Simulation summary

| formula | space group | case | experiment | theory | remark | result |
|---|---|---|---|---|---|---|
| HfZr₂Se₃Te₃ | P3m1, no. 156 | - | - | HSE06+D3(BJ) | - | volume 25.7 Å³/atom |
| B3 ZnO | - | +1.2% [001] uniaxial strain | unstrained ZnO (zinc blende, F-43m): band gap = 3.27 eV | QSGW | - | calculated smallest direct gap 3.821 eV |
| MnPd₂ | C2/m, no. 12 | - | - | SevenNet-0 (machine-learned potential) | not the ground state | formation energy -0.20 eV/atom |
| wurtzite ZnS | P63mc | +1.5% shear strain between [0001] and [11-20] | unstrained ZnS (P63mc): band gap = 3.87 eV | DD-PBE0 | - | calculated band gap 3.47 eV |
| Zr₂ZnIn | Cmmm, no. 65 | - | - | PET-OMAD-S (machine-learned potential) | - | formation energy -0.31 eV/atom |
| In₃PSb₂ | P3m1, no. 156 | - | - | DFT-PBEsol | - | elastic constant C44 18.42 GPa; Poisson's ratio (Hill average) 0.296; Vickers hardness (empirical estimate) 3.418 GPa; longitudinal speed of sound in a polycrystal 3.784 km/s; transverse speed of sound in a polycrystal 2.037 km/s; elastic Debye temperature 214.6 K |
| Ga₃SnCN₃ | Pm, no. 6 | - | - | r2SCAN+D3(BJ)-ATM | - | mean electron effective mass 0.15 m_e |
| ScGaAlN₃ | Imm2, no. 44 | ε_biax = -1% in the (001) plane | - | DFT-r2SCAN | - | energy relative to the unstrained cell 3.519 meV/atom; mean in-plane stress, positive in tension -5.594 GPa |
| CdIn₂SiAsP₃ | Cm, no. 8 | - | - | DD-RSH-CAM | - | calculated band gap 1.72 eV |
| KSePTe | Cc, no. 9 | - | - | DFT-r2SCAN | - | volume 37.3 Å³/atom |
| RbKAu₂Se₂ | Amm2, no. 38 | - | - | DFT-PBEsol | - | mean electronic relative permittivity 5.026; long-wavelength refractive index (mean over directions) 2.242 |
| ErPtBi | F-43m | - | - | DFT-HSE06 | - | density of states within about 0.2 eV of the Fermi level 0.030 states/eV per atom; spin polarisation near the Fermi level -8.46 %; largest spin moment on one atom 3.022 μB |
| GaIn₃P₃Sb | Cm, no. 8 | - | - | r2SCAN+SOC | - | formation energy -0.26 eV/atom |
| Mg3ZnSe4 | Cmmm | - | - | DFT-PBEsol | - | elastic Debye temperature 350.2 K |
| CdAlGaSe₃Te | P1, no. 1 | - | - | PET-OMat-S (machine-learned potential) | - | shear modulus (Hill average) 17.49 GPa; Young's modulus (Hill average) 44.01 GPa; highest zone-centre vibration of the computed cell 341.3 cm⁻¹; Poisson's ratio (Hill average) 0.258; longitudinal speed of sound in a polycrystal 3.364 km/s; transverse speed of sound in a polycrystal 1.921 km/s |
| Mg₃Mn₂HgTe₆ | P3m1, no. 156 | - | - | DFT-PBEsol | not the ground state | net magnetic moment 0.83 μB/atom |
| CdZnSSe | R3m, no. 160 | -4.5% [0001] uniaxial strain | Cd0.5Zn0.5S0.5Se0.5 (wurtzite, P63mc): band gap = 2.45 eV (film, 300 K, optical transmission) | DFT-HSE06 | - | calculated smallest direct gap 1.825 eV |
| Mg2SnSiO6 | C2/m | - | - | AM05 | - | mean electron effective mass 0.32 m_e |
| ordered Mg₀.₂₅Cd₀.₇₅S | R3m, no. 160 | (101̄0) biaxial strain, ε_∥ = -4.5%, ε_⊥ = 0 | - | mBEEF | - | energy relative to the unstrained cell 47.79 meV/atom; mean in-plane stress, positive in tension -6.974 GPa |
| In3Al2GaSb6 | C2/m | - | - | HISS | - | calculated band gap 0.00 eV |
| La₂Rh₂AlSi | P4mm, no. 99 | cell parameters taken from La₂Co₂AlSi | - | DFT-PBEsol | without LO-TO splitting | highest zone-center phonon frequency 371 cm-1 |
| SrLi₂GeS₂Se₂ | C2, no. 5 | - | - | DFT-PBEsol | - | lowest optical phonon at the zone centre (negative if imaginary) 81.16 cm⁻¹; mean electronic relative permittivity 5.689; long-wavelength refractive index (mean over directions) 2.385 |
| ilmenite-type ZnTiO3 | R-3 | - | band gap = 3.1 eV | LAK | - | calculated smallest direct gap 3.539 eV |
| Ca₄ZnO₅ | I4, no. 79 | - | - | vdW-DF3-opt1 | - | mean electron effective mass 0.41 m_e |
| FrCsTiCl₆ | F4̄3m, no. 216 | - | - | BEEF-vdW | - | shear modulus (Hill average) 4.58 GPa; Young's modulus (Hill average) 11.93 GPa; highest zone-centre vibration of the computed cell 302.7 cm⁻¹; energy of mixing from Fr2TiCl6 and Cs2TiCl6 in the Fm-3m structure 0.638 meV/atom; Poisson's ratio (Hill average) 0.303; longitudinal speed of sound in a polycrystal 2.203 km/s |
| TaNbV₃ | Cm, no. 8 | 12 GPa | - | MS0 | - | density of states within about 0.2 eV of the Fermi level 1.369 states/eV per atom |
| MgScIrSi | F4̄3m, no. 216 | - | - | MS0 | - | hole mass (harmonic mean over directions) 0.417 m_e |
| Ba₃OS₂ | P3̄m1, no. 164 | - | - | SevenNet-0 (machine-learned potential) | - | elastic constant C44 29.52 GPa; Poisson's ratio (Hill average) 0.317; longitudinal speed of sound in a polycrystal 4.081 km/s; transverse speed of sound in a polycrystal 2.111 km/s; elastic Debye temperature 228.4 K |
| Ti₂Pt₂Ni₂InAl | P4̄m2, no. 115 | -1% [001] uniaxial strain | - | DFT-PBEsol | - | density of states within about 0.2 eV of the Fermi level 0.779 states/eV per atom; energy relative to the unstrained cell 0.218 meV/atom; uniaxial stress, positive in tension -0.521 GPa |
| PbTiAlSnO₆ | Pm, no. 6 | - | - | DFT-PBEsol | - | volume 12.2 Å³/atom |
| Cs4RbCuO2Se | P4/mmm | - | - | DFT-HSE06 | - | calculated band gap 2.02 eV |
| Y3PdAg2 | P4/mmm | at 1.5 GPa | - | DFT (LDA) | - | volume 21.1 Å³/atom |